Formula & Symmetry & Case & expt. & Theory & Result \\
\hline
Hf$_{3}$AsN$_{3}$ & R3m, rhombohedral & - & - & hybrid DFT (HSE06) & calculated E$_{g}$^dir 0.88 eV \\
NiCu4Ge & P4/nmm & - & - & DFT (r2SCAN) & G-modulus 50 GPa; tensile modulus 136 GPa \\
diamond-cubic Ge & Fd$\bar{3}$m, cubic & - & volume = 22.63 Å³/atom (298 K, diffraction) & r2SCANh & atomic volume 22.6 Å³/atom \\
Co4Ni5Al & Cmmm & - & - & DFT (r2SCAN) & bulk elastic modulus 210 GPa \\
Cu11As & P4/mmm & - & - & DFT (r2SCAN) & volumetric mass density 9.02 g cm⁻³; energy relative to competing phases 20 meV atom⁻¹; cohesive energy (E$_{coh}$) 3.79 eV/atom; D(E$_{F}$) 0.30 per eV per atom \\
LiMoO$_{2}$ & Pmmn, orthorhombic & - & - & r2SCAN+U & energy gain of the FM state over the most stable alternative spin configuration -161 meV per magnetic atom \\
LaB2C & Pbam & (001) surface & - & DFT (r2SCAN) & surface energy γ 1.65 J m⁻² \\
IrCu & Fd$\bar{3}$m, cubic & (111) surface, sites: 1 & - & RPA, on RPBE's structures & E$_{ads}$^RPA(H$_{2}$O) -0.52 eV; E$_{ads}$^RPA(NH$_{3}$) -1.12 eV; RPA adsorption energy of H$_{2}$O relative to that of NH$_{3}$ 0.60 eV \\
Na$_{2}$ZnSe$_{2}$ & Ibam, orthorhombic & - & - & r2SCAN+rVV10 & G-modulus 13 GPa; tensile modulus 35 GPa \\
RbCa2Th2Ti4VO16 & P-1 & - & - & DFT (r2SCAN) & heat of formation -3.40 eV/atom \\
Li4BaZn & Pmmm & - & - & DFT (r2SCAN) & magnetic moment 0.00 μ_B/atom \\
HfZnAlGe & Pmmm, orthorhombic & (111) surface & - & DFT (r2SCAN) & E$_{vac}$ − E$_{F}$ 4.30 eV \\